Simulation summary

When KNaCoO3 (P21) is calculated with r2SCAN+rVV10, the largest atomic moment is 2.78 μB, the magnetisation is 0.00 T and the lead of parallel spins over the best other order is -317 meV per magnetic atom. We ran r2SCAN+U on Ca2VO4 (P-1) and found that its largest atomic moment is 0.76 μB, its magnetisation is 0.00 T and its lead of parallel spins over the best other order is -10 meV per magnetic atom. We ran r2SCAN+U on LiCoFeF6 (P321) and found that its largest atomic moment is 4.09 μB, its magnetisation is 0.24 T and its lead of parallel spins over the best other order is -48 meV per magnetic atom. When Ni2FeSe4 (C2/m) is calculated with r2SCAN meta-GGA, the largest atomic moment is 3.31 μB, the magnetisation is 0.16 T, the size of the spin polarisation at Fermi level is 62 % and the lead of parallel spins over the best other order is 25 meV per magnetic atom. We ran r2SCAN+U on Mg2FeMoO6 (R3) and found that its largest atomic moment is 3.45 μB, its magnetisation is 0.44 T and its lead of parallel spins over the best other order is 1 meV per magnetic atom. When Gd2Ni2Sn (Immm) is calculated with r2SCAN meta-GGA, the largest atomic moment is 7.20 μB, the magnetisation is 1.68 T, the size of the spin polarisation at Fermi level is 37 % and the lead of parallel spins over the best other order is 30 meV per magnetic atom. When FeRhAs (Pnma) is calculated with DFT (PBE), the largest atomic moment is 1.85 μB, the magnetisation is 0.54 T, the size of the spin polarisation at Fermi level is 54 % and the lead of parallel spins over the best other order is 7.6 meV per magnetic atom. When MnBr2 (P-1) is calculated with r2SCAN+U+rVV10, the largest atomic moment is 4.55 μB, the magnetisation is 0.49 T and the lead of parallel spins over the best other order is -15 meV per magnetic atom. In the lab, MnBr2 (CdI2 type, P-3m1) shows an ordered moment of 5 μB (for Mn). When Ba3CuNiO5 (Pmmn) is calculated with r2SCAN+U, the largest atomic moment is 1.62 μB, the magnetisation is 0.00 T and the lead of parallel spins over the best other order is -390 meV per magnetic atom. When Gd2O2(SeO4) (I-42m) is calculated with r2SCAN meta-GGA, the largest atomic moment is 6.86 μB, the magnetisation is 0.00 T and the lead of parallel spins over the best other order is -4 meV per magnetic atom. We ran r2SCAN meta-GGA on La2Co2GaSi (P4mm) and found that its largest atomic moment is 1.20 μB, its magnetisation is 0.00 T, its size of the spin polarisation at Fermi level is 0.0 % and its lead of parallel spins over the best other order is -61 meV per magnetic atom. We ran r2SCAN meta-GGA on ZrCr2B6 (P6/mmm) and found that its largest atomic moment is 2.11 μB, its magnetisation is 0.00 T, its size of the spin polarisation at Fermi level is 0.0 % and its lead of parallel spins over the best other order is -7 meV per magnetic atom. When Ba6Mo3O11 (Immm) is calculated with r2SCAN+U, the largest atomic moment is 1.22 μB, the magnetisation is 0.00 T, the size of the spin polarisation at Fermi level is 0.0 % and the lead of parallel spins over the best other order is -83 meV per magnetic atom. When Li3CrH2O2 (Cmmm) is calculated with r2SCAN meta-GGA, the largest atomic moment is 2.15 μB, the magnetisation is 0.00 T and the lead of parallel spins over the best other order is -52 meV per magnetic atom. We ran r2SCAN meta-GGA on CePt3Si (P4mm) and found that its largest atomic moment is 0.90 μB, its magnetisation is 0.13 T, its size of the spin polarisation at Fermi level is 21 % and its lead of parallel spins over the best other order is 38.5 meV per magnetic atom. In the lab, it shows an ordered moment of 0.16 μB (tetragonal, non-centrosymmetric, for Ce, neutron scattering). We ran r2SCAN meta-GGA on CuV2O4 (Fd-3m) and found that its largest atomic moment is 1.30 μB, its magnetisation is 0.48 T, its size of the spin polarisation at Fermi level is 100 % and its lead of parallel spins over the best other order is 22 meV per magnetic atom.